{"compound": "Ba2PdS2F2", "space_group": "Cmcm", "method": "r²SCAN+rVV10", "volume per atom [Å3/atom]": 23}
{"compound": "NbRhSn", "space_group": "F-43m", "system": "elements: metals", "method": "DFT-r2SCAN", "E_form of the lowest-energy stoichiometric antisite pair [eV]": 3.37}
{"compound": "tetragonal AlHg₂Pd₂", "space_group": "I4/mmm, no. 139", "method": "DFT-r2SCAN", "magnetic moment per atom [Bohr magnetons per atom]": 0.0}
{"compound": "cubic CrHf₂N₄", "space_group": "Fd-3m, no. 227", "system": "neutral point defect V_{N}", "method": "DFT-r2SCAN", "M_tot(with vacancy) − M_tot(pristine) [μB]": 0.91}
{"compound": "monoclinic Mg₂O₈RhTaTi", "space_group": "C2, no. 5", "method": "DFT-HSE06", "volume per atom [Å3/atom]": 11}
{"compound": "rhombohedral N₄O₃Sc₇", "space_group": "R3m, no. 160", "method": "DFT-r2SCAN", "magnetic moment per atom [Bohr magnetons per atom]": 0.0}
{"compound": "triclinic OSb₆Se₂Sn₉", "space_group": "P1, no. 1", "method": "DFT-r2SCAN", "E_form [eV atom⁻¹]": -0.2}
{"compound": "rhombohedral K₂Mo₃S₄", "space_group": "R-3, no. 148", "method": "DFT-HSE06", "calculated band-gap energy [eV]": 0.8}
{"compound": "cubic HfN₄Ti₃", "space_group": "Pm-3m, no. 221", "method": "DFT-r2SCAN", "elastic shear modulus [GPa]": 190, "Young's modulus (Y) [GPa]": 468}
{"compound": "cubic Ni₈Si₁₃Zn₃", "space_group": "F-43m, no. 216", "system": "(210) face, spin polarization neglected", "method": "DFT-r2SCAN", "surface energy σ [J m-2]": 1.7}
{"compound": "L21 Co₂GaNb", "method": "DFT-r2SCAN", "volume per atom [Å3/atom]": 13, "observed": "volume = 13.17 Å³/atom (diffraction)"}
{"compound": "rhombohedral Cd₂FHO₂", "space_group": "R-3m, no. 166", "method": "HSE06+D3", "calculated band-gap energy [eV]": 2.4}
{"compound": "orthorhombic Cu₂La₂Rh", "space_group": "Cmcm, no. 63", "method": "DFT-r2SCAN", "B0 [GPa]": 75}
{"compound": "orthorhombic GeSnTe₂", "space_group": "Pmc2₁, no. 26", "method": "r²SCAN+rVV10", "calculated band-gap energy [eV]": 0.3}
{"compound": "orthorhombic CGaY", "space_group": "Cmcm, no. 63", "method": "DFT-r2SCAN", "volumetric mass density [g/cm3]": 5.90, "E_hull (compound itself excluded from the hull) [meV atom⁻¹]": 147, "E_coh [eV atom⁻¹]": 5.30, "DOS at EF [per eV per atom]": 0.14}
{"compound": "monoclinic Ga₄S₃Se₅Zn₂", "space_group": "P2₁, no. 4", "method": "r²SCAN+rVV10", "volume per atom [Å3/atom]": 22}
{"compound": "YbCN2", "space_group": "R-3m", "method": "DFT-r2SCAN", "volume per atom [Å3/atom]": 14}
{"compound": "monoclinic O₈Te₂Zr", "space_group": "C2/c, no. 15", "system": "point defect Kᵢ", "method": "r²SCAN, against HSE06's band edges", "depth of the donor charge transition level from the CBM [eV]": 0.47, "depth ΔE of the deepest defect level from the closer of Ec and Ev [eV]": 0.47}
{"compound": "hexagonal Pt₃Th", "space_group": "P6₃/mmc, no. 194", "method": "DFT-PBEsol", "elastic shear modulus [GPa]": 51, "Young's modulus (Y) [GPa]": 140}
{"compound": "triclinic Al₃AsBeCs₄O₁₆Ti₃", "space_group": "P1, no. 1", "method": "DFT-r2SCAN", "volume per atom [Å3/atom]": 18}
{"compound": "cubic Cu₆Ni₂O₇", "space_group": "Fm-3m, no. 225", "method": "DFT-r2SCAN", "volume per atom [Å3/atom]": 10}
{"compound": "Li2BiSbO6", "space_group": "Pnn2", "system": "(010) surface", "method": "DFT-r2SCAN", "ionization potential [eV]": 7.2}
{"compound": "orthorhombic FeK₂O₄Ti", "space_group": "Pca2₁, no. 29", "method": "r²SCAN+U", "magnetic moment per atom [Bohr magnetons per atom]": 0.0}
{"compound": "orthorhombic HgTe₄Zn₃", "space_group": "Pmn2₁, no. 31", "method": "r²SCAN+rVV10", "volumetric mass density [g/cm3]": 6.36, "E_hull (compound itself excluded from the hull) [meV atom⁻¹]": 9, "E_coh [eV atom⁻¹]": 2.41}
{"compound": "LiAgSiS3", "space_group": "P21/c", "system": "P on S's site", "method": "the study of a defect (r²SCAN+rVV10, against HSE06's band edges, with one trapped carrier's self-interaction removed)", "acceptor-related photoluminescence band maximum ħω_max [eV]": 2.15, "mid-gap defect formation energy in the most favourable chemical-potential limit [eV]": 1.04}
{"compound": "cubic RaS₅Si₂", "space_group": "Fd-3m, no. 227", "method": "DFT-r2SCAN", "B0 [GPa]": 31}
{"compound": "hexagonal C₃LuPbTaZr₂", "space_group": "P-6m2, no. 187", "system": "(0001) face", "method": "DFT-r2SCAN", "surface energy σ [J m-2]": 1.5}
{"compound": "tetragonal CoNb₂OsSn₂", "space_group": "I-42d, no. 122", "method": "DFT-PBEsol", "magnetic moment per atom [Bohr magnetons per atom]": 0.0}
{"compound": "orthorhombic scandium chromate (Sc₂Cr₃O₁₂)", "space_group": "Fmm2, no. 42", "method": "r²SCAN+rVV10", "magnetic moment per atom [Bohr magnetons per atom]": 0.0}
{"compound": "tetragonal Bi₄K₅LaTe₁₀", "space_group": "I4₁/a, no. 88", "method": "r²SCAN+rVV10", "volume per atom [Å3/atom]": 36}
{"compound": "tetragonal MoW₄", "space_group": "I4/mmm, no. 139", "method": "DFT-r2SCAN", "volumetric mass density [g/cm3]": 17.41, "E_hull (compound itself excluded from the hull) [meV atom⁻¹]": 3, "E_coh [eV atom⁻¹]": 7.50, "DOS at EF [per eV per atom]": 0.43}
{"compound": "Zr19N20", "space_group": "P-3m1", "method": "DFT-r2SCAN", "E_form [eV atom⁻¹]": -1.9}